Computed values

1. tetragonal magnesium sulphate (MgSO₄) in I4₁/amd, no. 141: DFT (LDA) theoretical E_g^dir 6.056 eV
2. tetragonal Cd₄SSeTe₂ in P4̄2m, no. 111, +4.5% shear strain between [001] and [100]: DFT-PBEsol theoretical E_g^dir 0.363 eV
3. SrZnO2 in R-3m, +2% biaxial strain in the (10-10) plane, other dimensions held: DFT-HSE06 theoretical E_g^dir 4.343 eV; vs experimental value: SrZnO2 (Pnma): band gap 3.95 eV (nanostructure, optical absorption edge)
4. CsKLi2S2 in P4mm: DD-RSH-CAM theoretical E_g^dir 4.494 eV